First-principles data

GGA-PBEsol run on Heusler LuPd2In finished: density of states within about 0.2 eV of the Fermi level = 0.458 states/eV per atom, mean Fermi velocity = 7.384 10⁵ m/s, shear modulus (Hill average) = 40.27 GPa, Young's modulus (Hill average) = 109.3 GPa, elastic constant C11 = 157.8 GPa, elastic constant C12 = 112.3 GPa
PET-OMAD-S (machine-learned potential) run on HfNb2N3 (hafnium niobium nitride) (#139) finished: energy of formation = -1.46 eV per atom
GGA-PBE run on AlB2-type titanium diboride (#191) finished: volume = 8.6 Å³ per atom [expt.: volume = 8.59 Å³/atom (diffraction)]
GGA-PBEsol run on CdCS3 (#167) finished: calculated band gap = 0.63 eV
optB86b-vdW run on Li2SiN2 (#139), on the lattice of Li2CN2 finished: mean electron mass = 0.30 electron masses
GW (G₀W₀@PBE) run on Cd2MgS3 (cadmium magnesium sulfide) (#156) finished: calculated smallest direct gap = 2.657 eV
GGA-PBEsol run on Ni3O2 (nickel oxide) (#166) finished: volume = 10.8 Å³ per atom
LDA run on cristobalite-type boron arsenate (#82), at 10 GPa finished: hole mass (harmonic mean over directions) = 2.524 m_e
GGA-PBEsol run on Ru2Ge3 (ruthenium germanide) (#139) (remark: without LO-TO splitting) finished: top optical phonon = 238 cm⁻¹
GGA-PBEsol run on La4AsP3 (Pm-3m) finished: shear modulus (Hill average) = 44.91 GPa, Young's modulus (Hill average) = 112.6 GPa, highest zone-centre vibration of the computed cell = 208.6 cm⁻¹, energy of mixing from LaP and LaAs in the Fm-3m structure = 5.805 meV/atom, Poisson's ratio (Hill average) = 0.253, longitudinal speed of sound in a polycrystal = 4.956 km/s
PET-OMat-S (machine-learned potential) run on boron nitride (#216), +3.6% uniaxial strain along [001] finished: energy relative to the unstrained cell = 16.00 meV/atom, uniaxial stress, positive in tension = 24.70 GPa
GGA-PBE run on rock-salt yttrium monoselenide finished: elastic constant C44 = 13.23 GPa, Poisson's ratio (Hill average) = 0.327, longitudinal speed of sound in a polycrystal = 4.558 km/s, transverse speed of sound in a polycrystal = 2.314 km/s, elastic Debye temperature = 267.7 K
GGA-PBEsol run on CuAu-ordered InGaP2 (P-4m2) finished: mean electron mass = 0.08 electron masses [expt.: InGaP2 (alloy, F-43m): electron mass = 0.092 m_e (film, optically detected cyclotron resonance)]
PET-OMat-S (machine-learned potential) run on fluorite-type strontium chloride finished: volume = 29.1 Å³ per atom [expt.: volume = 28.30 Å³/atom (diffraction)]
GGA-PBEsol run on C15 LaPt2 (Fd-3m) finished: volume = 19.3 Å³ per atom [expt.: volume = 19.58 Å³/atom (diffraction)]
r2SCAN+D3(BJ) run on TiNbCAs (#123) finished: calculated band gap = 0.00 eV
PET-OMat-S (machine-learned potential) run on HfNb2CN2 (P-3m1) finished: energy of formation = -1.13 eV per atom
GGA-PBE run on TiVC2 (titanium vanadium carbide) (#115) finished: calculated band gap = 0.00 eV
GGA-PBEsol run on RuNi intermetallic (#164) finished: density of states within about 0.2 eV of the Fermi level = 1.447 states/eV per atom, mean Fermi velocity = 2.753 10⁵ m/s
r²SCAN run on rock-salt scandium monoselenide (#225) finished: volume = 20.4 Å³ per atom [expt.: volume = 20.09 Å³/atom (diffraction)]
GGA-PBEsol run on MoTi2N3 (molybdenum titanium nitride) (#139) finished: elastic constant C33 = 674.9 GPa, elastic constant C44 = 97.05 GPa, Drude plasma energy (mean over directions) = 7.386 eV, Drude plasma energy (in the basal plane) = 8.062 eV, Drude plasma energy (along c) = 5.803 eV, resistivity times mean free path, ρλ (mean over directions) = 5.662 10⁻¹⁶ Ω m²
GGA-PBEsol run on Ga3NP2 (I-4m2), +1.5% biaxial strain in the (001) plane, other dimensions held (remark: doubtful) finished: mean in-plane stress, positive in tension = 3.260 GPa
GW (G₀W₀@PBE) run on GaInN2 (gallium indium nitride) (#156) finished: calculated band gap = 0.99 eV [expt.: In0.5Ga0.5N (alloy, wurtzite, P63mc): band gap = 1.75 eV (film, 295 K, optical absorption)]
PET-OMAD-S (machine-learned potential) run on MgZnO2 (magnesium zinc oxide) (#156) finished: volume = 11.9 Å³ per atom
r2SCAN+D3(BJ) run on zinc-blende ZnSe (#216), at 0.5 GPa finished: volume = 22.2 Å³ per atom [expt.: ZnSe (F-43m) at ambient pressure: volume = 22.76 Å³/atom (diffraction)]
LDA (VWN) run on RbYS2 (rubidium yttrium sulfide) (#166), +1.6% biaxial strain in the (0001) plane, other dimensions held finished: calculated band gap = 2.17 eV [expt.: RbYS2 (R-3m): band gap = 4.04 eV (doped, band edge in photoluminescence excitation)]
PET-OMAD-S (machine-learned potential) run on CdHgS2 (P3m1) finished: volume = 25.0 Å³ per atom
GGA-PBE run on HgZnSe2 (mercury zinc selenide) (#156) finished: lowest optical phonon at the zone centre (negative if imaginary) = 24.37 cm⁻¹
RPBE run on copper(I) oxide (#224), -0.5% biaxial strain in the (001) plane finished: mean electron mass = 0.94 electron masses [expt.: unstrained Cu2O (Pn-3m): electron mass = 0.96 m_e]
PET-OMat-S (machine-learned potential) run on TiWMoNi intermetallic (#216) finished: lowest optical phonon at the zone centre (negative if imaginary) = 146.9 cm⁻¹
GGA-PBEsol run on L12 YIn3 finished: density = 7.554 g/cm³, mean distance to the nearest neighbour = 3.229 Å, lattice constant a = 4.567 Å, mean distance from the In site to its 12 nearest neighbours = 3.229 Å [expt.: a = 4.6 Å (diffraction)]
GW (G₀W₀@PBE) run on wurtzite zinc sulphide, at 10 GPa finished: calculated smallest direct gap = 3.925 eV [expt.: ZnS (2H, P63mc) at ambient pressure: band gap = 3.91 eV (2 K, gap at Gamma)]